Simulation summary

DFT-r2SCAN predicts that LiCl·H2O [Imma] has a magnetic moment of 0.0 μB per atom.
r²SCAN+rVV10 gives a CaHI(001) slab [P4/nmm] a surface energy of 0.1 J/m².
Our DFT code (PBEsol) predicts that SiO2: α-quartz with 1 B added, and 1 O and 1 Si removed, in charge state −1, structure 44a79a has an energy from the start of -3.23 eV.
DD-RSH-CAM with spin-orbit coupling gives Pb2ZnTeO6 [R-3] a computed band gap of 3.5 eV.
DFT-HSE06 predicts that NaGaCl2 [Cmcm] has a computed least direct gap of 2.54 eV.
r²SCAN+rVV10 gives a chalcopyrite CuAlTe2(100) slab (alternative termination) a surface energy of 0.9 J/m².
vdW-DF3-opt2 predicts that IrSeI [P63mc] has a volume of 24 Å³ per atom.
VASP (PBEsol) gives GaAs (dopant: Be, doping density: 10^17.9/cm³, growth: 600 °C at anion share 0.5) (remark: an upper limit) a log10 of the compensating charge per cm³ of 12.
r²SCAN+rVV10 gives LiYTe2 [R-3m] a formation energy of -1.5 eV per atom.
DFT-HSE06 predicts that TlZn2Ga3S8 [P-4] has a computed band gap of 2.6 eV.
r²SCAN+rVV10 predicts that TlPb2Cl7 [C2/m] has a formation energy of -1.2 eV per atom.
a hybrid's calculation of manganese's light (HSE06 ΔSCF on r²SCAN+U's structure, scaled to measurement) predicts that wolframite InTaO4 (ion: Mn4+, site: In) has an energy of Mn⁴⁺'s ²E line of 1.87 eV.
VASP (PBEsol) gives Si with 3×10¹⁶ cm⁻³ Ga at +0.6% strain (remark: the next with an even envelope) a splitting to the next level of 30.0 meV.
DFT-PBE predicts that BaLaPt [Cmcm] has a volume of 37 Å³ per atom.
learned potential, on a structure that it relaxed and DFT didn't predicts that a PrNi2P2(103) slab [I4/mmm] has an adsorption energy of C by a learned potential, on a structure that it relaxed and DFT didn't of 3.52 eV, an adsorption energy of CH3 by a learned potential, on a structure that it relaxed and DFT didn't of 0.74 eV and an adsorption energy of C less that of CH3 by a learned potential, on a structure that it relaxed and DFT didn't of 2.78 eV.
r²SCAN hyperfine tensors predicts that NV (charge state −1) in diamond with a C-13 isotope fraction of 1.4% under an applied strain of (−1.8, −1.8, −1.8)% has a nuclear memories per centre of 0.538.
DFT-r2SCAN gives a HfZr2(101) slab [C2/m] a work function of 3.8 eV.
DFT-PBE gives NbRe [Pm-3m] a magnetic moment of 0.0 μB per atom.
Our DFT code (r²SCAN) gives CdTe (dopant: As, doping density: 10^17.75/cm³, growth: 1000 °C at anion share 0.2) a log10 of the holes per cm³ of 17.85, an acceptor level of 0.0518 eV, a log10 of the solubility per cm³ of 20.09 and a supersaturation of -1.08 eV.
Our DFT code (LDA) predicts that Ir on BO2-terminated BaZrO3 under −2% strain with Ti in the oxide surface region has a dead layer of 0.435 Å of SiO₂ and a work of separation of 3.86 J/m².
DFT-r2SCAN gives SmNi2P2 [I4/mmm] (remark: 4f moments left out) a magnetic moment of 0.0 μB per atom.
DFT-r2SCAN gives UW2Si2C [P4/mmm] a formation energy of -0.3 eV per atom.
r²SCAN+rVV10 gives a Ti5Rh4Bi2(001) slab [I4/mmm] a surface energy of 0.2 J/m².
VASP (PBEsol with hybrid band edges) gives GaN (dopant: Mg, doping density: 10^19/cm³, growth: 1400 °C at anion share 1) an acceptor level of 0.529 eV.
r²SCAN+rVV10 gives a LiBiO3(001) slab [C2/m] a semilocal ionisation energy of 7.20 eV and a semilocal electron affinity of 5.69 eV.
GW (G₀W₀@r²SCAN) predicts that NaCl-type SrO has a computed band gap of 5.6 eV. Experiment gives SrO (Fm-3m) a band gap of 5.77 eV.
DFT-PBE gives the (201) surface of Sc2MgGa2 [P4/mbm] a surface energy of 1.1 J/m².
Our DFT code (PBEsol) gives Si: silicon with 1 C, 1 O and 2 Si added, structure 93830b an energy from the start of 0.41 eV.
DFT-r2SCAN gives BaNi2B2 [I4/mmm] a density of 6.07 g/cm³, an energy above competing phases of 123 meV/atom, a cohesive energy of 4.95 eV/atom and a states at Fermi level of 0.66 per eV per atom.
DFT-r2SCAN gives NdAg2Si2 [I4/mmm] a volume of 19 Å³ per atom. As measured, NdAg2Si2 (I4/mmm) has a volume of 18.97 Å³/atom (diffraction).
DFT-PBE gives SrNbB4 [P6/mmm] a magnetic moment of 0.0 μB per atom.
DFT-r2SCAN predicts that α-alane (AlH3) has a volume of 8 Å³ per atom. Experimentally, AlH3 (Pnnm) has a volume of 9.52 Å³/atom (293 K, diffraction).